Simulation summary

At the GGA-PBEsol level, FeSiO3 (C2/c) (no spin) shows a volume per atom of 10.7 A^3/atom. Experimentally, FeSiO3 (Pbca) has a volume of 10.94 Å³/atom (diffraction).
According to GGA-PBEsol, copper gallium diselenide (P63/mmc) (-1.5% biaxial strain in the (0001) plane) has a volume per atom of 21.9 A^3/atom. In experiments on unstrained CuGaSe2 (I-42d), the volume is 21.76 Å³/atom (293 K, diffraction).